Crystal  Symmetry  Case  Method  Remark  Result  experiment
PbK₂BrF₆  Fm-3m, No. 225  -  DFT (LDA)  -  electronic density of states near the Fermi level (within about 0.2 eV) 0.707 states/eV per atom  -
InSbPAs  Pmm2, No. 25  same cell size and shape as InGaPAs  DFT-PBE  -  mean distance to the closest neighbouring atom 2.488 Å; average of the 4 shortest interatomic distances from the Sb site 2.572 Å  -
ordered Hf₀.₅Zr₀.₅Si₀.₇₅Ge₀.₂₅  Pm, No. 6  -2.4% isotropic strain within the (001) plane  SCAN  -  electronic density of states near the Fermi level (within about 0.2 eV) 0.245 states/eV per atom  -
Sn₃SrBa₂O₉  P4/mmm, No. 123  +1.5% isotropic strain within the (001) plane  rigid-ion Morse (force field)  -  strain energy 5.551 meV per atom; average in-plane stress (tensile positive) 4.170 GPa  -
AuBS₂  I-42d, No. 122  -  PET-OMAD-S (machine-learned potential)  -  minimum optical phonon frequency ω_min at the Γ point (imaginary modes negative) 19.60 cm^-1  -
zincblende Si₀.₅Ge₀.₅  -  uniaxially strained by +2% along [111]  DFT-HSE06  -  calculated smallest valence-to-conduction band gap at the same k-point 2.252 eV  -
Hg₂BaSi₂Se₇  Pc, No. 7  +2% isotropic strain within the (001) plane  DFT-PBEsol  -  V/N 29.4 Å³/atom  -
Zn3HgSeSTe2  P3m1  -  MACE-MPA-0 (machine-learned potential)  -  single-crystal elastic constant C44 13.79 GPa  -
GeTe  -  sheet, biaxial in-plane strain ε = -1%  HSE06@PBE  -  calculated Eg 1.06 eV  -
Cd2SSe  P3m1  P3m1 order with 17% unlike pairs  RPBE+D3  doubtful: it includes the strain energy of another functional's geometry  total energy minus that of the P3m1 configuration in which 33% of pairs are unlike -0.650 meV per atom  -
rhombohedral GaF₃  -  -  optB88-vdW  -  single-crystal elastic constant C13 52.96 GPa; single-crystal elastic constant C33 148.2 GPa; single-crystal elastic constant C44 70.71 GPa; Poisson's ratio (Hill) 0.195; longitudinal sound speed in the polycrystalline material 5.235 km/s; transverse elastic wave velocity in the polycrystal 3.222 km/s  -
FeCuLi₂F₇  Imma, No. 74  -  PBE+U  -  calculated Eg sampled on the k-grid (possibly larger than the full-zone gap, set to 0 when less than 0.1 eV) 0.00 eV  -
RuSr₂O₄  Fmmm, No. 69  -  PET-OMat-S (machine-learned potential)  -  V/N 14.0 Å³/atom  RuSr2O4 (I4/mmm): volume = 13.56 Å³/atom (diffraction)
TaTiCN  R3m, No. 160  at a pressure of 6 GPa  DFT (LDA)  -  unit-cell parameter a 3.032 Å; lattice constant c 14.89 Å; ρ 10.71 g/cc; mean distance to the closest neighbouring atom 2.125 Å; minimum first-shell distance around C 2.096 Å; maximum first-shell bond length around carbon 2.150 Å  -
Si₂GeO₆  C222, No. 21  -2.4% isotropic strain within the (001) plane  rigid-ion Morse (force field)  -  V/N 14.6 Å³/atom  -
Sn₄CuAu₃  C2/m, No. 12  +2% (001) biaxial strain, out-of-plane dimension fixed  optB88-vdW  -  electronic density of states near the Fermi level (within about 0.2 eV) 0.373 states/eV per atom; strain energy 9.112 meV per atom; average in-plane stress (tensile positive) 2.897 GPa  -